First-principles data

orthorhombic TaOTe in Cmmm
functional: PBE
D(E) averaged from about 0.2 eV below to about 0.2 eV above EF: 0.623 states/eV per atom

rhombohedral Al4Ge in R-3m
functional: MACE-MPA-0 (machine-learned potential)
lowest ω_opt(Γ) (< 0 if imaginary): -42.89 cm-1

tetragonal Ti2ZnN2 in P4mm
functional: PBE
remark: without LO-TO splitting
maximum zone-center phonon frequency (no LO-TO splitting): 622 cm-1

wurtzite MgTe in P63mc, +1% biaxial strain in the (0001) plane
functional: PBE0@PBE
calculated E_gap: 3.70 eV
experiment: unstrained MgTe (β, wurtzite, P63mc): band gap 3.49 eV (direct)

alpha-NaFeO2-type LiNiO2, (0001) biaxial strain, ε = -0.75%
functional: PBE
(0001) out-of-plane strain: 0.494 %

Li8RhO6 in P63cm
functional: MACE-MPA-0 (machine-learned potential)
bulk elastic modulus: 76 GPa

orthorhombic Ge5Si in Imm2, (001) biaxial strain, ε = -0.5%
functional: GFN1-xTB (tight binding)
calculated E_gap: 0.20 eV

TiHf2S6, sheet
functional: PW91
calculated E_gap: 0.61 eV

Si-I
functional: r2SCAN
cell volume per atom: 20.2 Å3/atom
experiment: volume 20.02 Å³/atom (diffraction)

SnC in Fm-3m
functional: r2SCAN
elastic stiffness c44: 133.2 GPa
polycrystalline Poisson's ratio ν (Hill average): 0.206
polycrystalline longitudinal sound velocity: 6.031 km s⁻¹
polycrystalline transverse sound velocity: 3.671 km s⁻¹
Debye temperature (elastic): 507.9 K

InGaAlP3 in Imm2, +1.5% biaxial strain in the (001) plane
functional: GFN1-xTB (tight binding)
strain-induced change in total energy: 2.950 meV atom⁻¹
half-trace of the in-plane stress tensor (compression negative): 1.340 GPa

YYbAl2O6 in P-3m1
functional: PBEsol
cell parameter a: 3.407 angstrom
c lattice constant: 11.37 angstrom
density: 5.984 g/cc
mean distance to the closest neighbouring atom: 1.926 angstrom
minimum distance from Y to its nearest neighbors: 2.232 angstrom
d_max from Y to its first coordination shell: 2.232 angstrom

orthorhombic MnFeCoNi9 in Amm2
functional: PBEsol
total magnetic moment per atom: 1.11 μB per atom

tetragonal NaCuB2Te4 in I422, at p = 2 GPa
functional: vdW-DF
calculated E_gap: 0.00 eV

trigonal ordered Ga0.25Al0.75N in P3m1, uniaxial strain ε = +1.6% along [0001]
functional: PBE0
calculated minimum direct band gap: 5.429 eV
experiment: Ga0.25Al0.75N (alloy, P63mc): band gap 5.2 eV (film, doped, 295 K, photoluminescence)

GdLaPd4 in F-43m
functional: PBE
total magnetic moment per atom: 1.17 μB per atom

cubic BaIrO3 in Pm-3m
functional: PBE
D(E) averaged from about 0.2 eV below to about 0.2 eV above EF: 0.937 states/eV per atom
polycrystalline shear modulus in the Voigt-Reuss-Hill approximation: 56.95 GPa
modulus of elasticity (Hill average): 152.8 GPa
elastic stiffness c11: 213.9 GPa
elastic stiffness c12: 133.9 GPa
elastic stiffness c44: 72.16 GPa

orthorhombic Ca2Cr2O5 in Pbam, (001) biaxial strain, ε = +2%
functional: HSE06
remark: not the ground state
calculated E_gap: 1.70 eV

orthorhombic CaMgAsI in Pmm2, (001) biaxial strain, ε = +3%
functional: PET-OMat-S+D3(BJ) (machine-learned potential)
strain-induced change in total energy: 5.465 meV atom⁻¹
half-trace of the in-plane stress tensor (compression negative): 0.817 GPa

monoclinic Ga3AsSb2 in Cm, ordered, space group Cm
functional: HSE06+D3(BJ)
remark: doubtful: it includes the strain energy of another functional's geometry
ΔE vs. Imm2 order: -0.007 meV atom⁻¹

RuMnAl2 in P4/mmm
functional: PBEsol
D(E) averaged from about 0.2 eV below to about 0.2 eV above EF: 0.591 states/eV per atom
mean Fermi velocity ⟨vF⟩: 3.635 10⁵ m/s
electron spin polarization in an energy window around EF: -49.74 %
maximum site-projected spin moment: 2.290 Bohr magnetons

Sb2S3, sheet, +2.4% in-plane biaxial strain
functional: PET-OMat-S (machine-learned potential)
strain-induced change in total energy: 4.909 meV atom⁻¹
mean in-plane 2D stress (positive = tensile): 0.852 N/m

RhCo4 in R-3m, +0.5% uniaxial strain along [0001]
functional: PET-OMat-S (machine-learned potential)
cell volume per atom: 11.7 Å3/atom

rhombohedral InAuP2 in R3m
functional: PET-OMAD-S (machine-learned potential)
E_form: 0.07 eV per atom

MnPtTe2 in P-3m1, +1.5% uniaxial strain along [11-20], other dimensions held
functional: PBE
mean distance to the closest neighbouring atom: 2.801 angstrom
minimum distance from Mn to its nearest neighbors: 2.776 angstrom
d_max from Mn to its first coordination shell: 2.850 angstrom

trigonal CdH2O2 in P-3m1, uniaxial strain ε = +1.5% along [11-20]
functional: HSE06@PBE
calculated E_gap: 3.26 eV
experiment: CdH2O2 (P-3m1): band gap 4.45 eV (nanostructure, 40 nm, optical absorption)

rhombohedral MgCd2Zn2S5 in R3m
functional: r2SCAN
calculated E_gap: 1.91 eV

SnSi3C2Ge2 in Pmm2, +2.4% biaxial strain in the (001) plane, other dimensions held
functional: r2SCAN
D(E) averaged from about 0.2 eV below to about 0.2 eV above EF: 0.253 states/eV per atom
half-trace of the in-plane stress tensor (compression negative): 4.900 GPa

PbSe, sheet
functional: LAK
ionisation energy: 4.50 eV

monoclinic In6Se7 in P21/m, at p = 3 GPa
functional: PET-MAD-S 1.6 (machine-learned potential)
cell volume per atom: 24.6 Å3/atom
experiment: In6Se7 (P21) at ambient pressure: volume 25.55 Å³/atom (diffraction)

trigonal Pb2Ge5C in P3m1, fixed Sn2Ge5C cell
functional: PBEsol
mean distance to the closest neighbouring atom: 2.378 angstrom
average first-shell bond length around the Pb site: 2.565 angstrom

trigonal Hg2Cd4Se5Te in P3m1
functional: SevenNet-l3i5 (machine-learned potential)
polycrystalline shear modulus in the Voigt-Reuss-Hill approximation: 12.06 GPa
modulus of elasticity (Hill average): 32.96 GPa
elastic stiffness c11: 57.83 GPa
elastic stiffness c12: 36.34 GPa
elastic stiffness c13: 29.04 GPa
elastic stiffness c33: 67.21 GPa